DFT results

When 2H-LiNbS2 [P63/mmc] (at 6 GPa) is calculated with DFT (PBEsol), the lowest zone-center optical phonon frequency (negative if imaginary) is 74.02 cm⁻¹, the κ_l,avg (300 K) is 19.93 W/mK, the phonon thermal conductivity perpendicular to the c-axis at room temperature is 25.60 W/mK, the c-axis lattice thermal conductivity at room temperature is 8.594 W/mK and the average lattice thermal conductivity of the isotopically pure crystal at room temperature is 20.44 W/mK. When monoclinic ordered Mg0.5Cd0.5Te [Cm] is calculated with DFT (PBEsol), the E_f is -0.60 eV per atom. When CsCl-type caesium bromide [Pm-3m] is calculated with DFT (PBEsol), the cell length a is 4.247 Å, the mass per unit volume is 4.614 g cm⁻³ and the ⟨d_NN⟩ is 3.678 Å. In experiments on it, a = 4.296 Å (CsCl type) and the density is 4.44 g/cm³ (CsCl type, 293 K). We ran DFT (PBE) on rutile tin(IV) oxide [P42/mnm] ((001)-plane biaxial strain: -1.5%, cell clamped out of plane) and found that its calculated direct gap E_g,dir is 1.066 eV. In the lab, SnO2 (P42/mnm) shows a band gap of 3.7 eV (n-type). When calcite-type scandium orthoborate (P = 4.5 GPa) is calculated with DFT-LDA (remark: doubtful), the hole effective mass (harmonic mean over directions) is 1.600 m₀. We ran SCAN on half-Heusler HfNiSn [F-43m] and found that its volume is 18.3 A^3/atom. Experiment gives HfNiSn (F-43m) a volume of 18.77 Å³/atom (diffraction). When tetragonal C2SiTi [P-4m2] ((110)-plane biaxial strain: -1%) is calculated with BLYP, the hole effective mass (harmonic mean over directions) is 1.281 m₀, the energy relative to the unstrained structure is 1.694 meV atom⁻¹ and the direction-averaged in-plane stress σ_ip (positive for tension) is -2.171 GPa. We ran DFT (PBEsol) on cubic Cr3W [Fm-3m] and found that its average DOS within approximately ±0.4 eV of the Fermi level is 0.718 states/eV per atom, its shear modulus (VRH average) is 129.5 GPa, its Hill-averaged Young's modulus is 337.9 GPa, its maximum phonon frequency at Γ (simulation cell) is 294.2 cm⁻¹, its ΔH_mix from the Im-3m end members Cr and W is 66.11 meV atom⁻¹ and its ν (Hill average) is 0.305. When B2 RuAl [Pm-3m] (+2.4% biaxial strain in the (001) plane) is calculated with optB88-vdW, the average DOS within approximately ±0.2 eV of the Fermi level is 0.829 states/eV per atom, the Fermi-surface average of v_F is 5.297 10⁵ m/s, the direction-averaged ω_p is 7.541 eV, the Drude ħω_p (ab-plane component) is 7.507 eV, the Drude plasma energy ħω_p along the c axis is 7.607 eV and the ρ × λ (directional average) is 5.815 10⁻¹⁶ Ω m². When orthorhombic AlHO2 [Pmn21] ((001)-plane biaxial strain: +3%, cell clamped out of plane) is calculated with GW (G0W0@PBE), the calculated VBM–CBM gap is 7.99 eV. We ran DFT (PBEsol) on tetragonal ordered Cd0.5Zn0.5Se [P-4m2] (P = 4 GPa) (remark: without LO-TO splitting) and found that its ω_max(Γ) is 231 cm⁻¹. We ran EAM (force field) on tetragonal AlMo3 [P4/mmm] (remark: doubtful: it relaxed to a cell whose proportions differ from the given one's by over 8%; without LO-TO splitting) and found that its ω_max(Γ) is 269 cm⁻¹. When tetragonal copper tetraiodomercurate (Cu2HgI4) [P-42m] is calculated with r2SCAN meta-GGA, the mass per unit volume is 5.897 g cm⁻³, the ⟨d_NN⟩ is 2.648 Å, the cell length a is 6.095 Å, the unit cell dimension c is 6.332 Å and the ⟨d⟩ from the Cu site to its 4 NNs is 2.615 Å. In experiments on it, a = 6.08, c = 6.135 Å (diffraction). In experiments on Cu2HgI4 (cubic (dark brown), F-43m), the density is 6.102 g/cm³. When Hf2AlNbN4 [I-4m2] is calculated with SevenNet-l3i5 (machine-learned potential), the E_f is -1.30 eV per atom. We ran DFT (PBEsol) on trigonal As2O6Sr [P-31m] and found that its compression modulus is 120 GPa. We ran DFT (PBEsol) on rock-salt strontium monotelluride [Fm-3m] and found that its κ_l,avg (300 K) is 9.377 W/mK and its average lattice thermal conductivity of the isotopically pure crystal at room temperature is 9.681 W/mK. We ran DFT (PBE) on HfZrC2 [P4/mmm] and found that its E_f is -0.97 eV per atom. When delafossite copper aluminum dioxide [R-3m] is calculated with DFT (PBEsol), the compression modulus is 182 GPa. Experiment gives it a bulk modulus of 200 GPa (high-pressure X-ray diffraction). We ran DFT (PBEsol) on zinc-blende cadmium(II) telluride ((111)-plane biaxial strain: +2.25%) and found that its energy relative to the unstrained structure is 7.389 meV atom⁻¹ and its direction-averaged in-plane stress σ_ip (positive for tension) is 1.597 GPa. We ran DFT (PBEsol) on rock-salt lithium chloride [Fm-3m] (P = 6 GPa) and found that its m_e* is 0.41 m₀. When cubic elemental chromium (Cr) [Im-3m] (P = 6 GPa) is calculated with DFT (PBEsol), the volume is 10.9 A^3/atom. As measured, Cr (Im-3m) at ambient pressure has a volume of 11.99 Å³/atom (diffraction). When rock-salt lanthanum monosulphide is calculated with DFT (PBEsol), the cell length a is 5.806 Å, the mass per unit volume is 5.803 g cm⁻³, the ⟨d_NN⟩ is 2.903 Å, the shortest bond length from S to its first coordination sphere is 2.903 Å and the longest center-to-vertex distance in the S coordination polyhedron is 2.903 Å. When LaS (Fm-3m) is measured, a = 5.854 Å (cubic) and the density is 5.75 g/cm³ (293 K). When hexagonal CuIr [P-6m2] is calculated with PET-OMat-S (machine-learned potential), the compression modulus is 222 GPa. When cubic ordered Ba0.25Sr0.75O [Pm-3m] is calculated with HSE06 hybrid DFT (remark: doubtful: it includes the strain energy of another functional's geometry), the formation energy referenced to the Fm-3m phases of SrO and BaO is 37.73 meV atom⁻¹.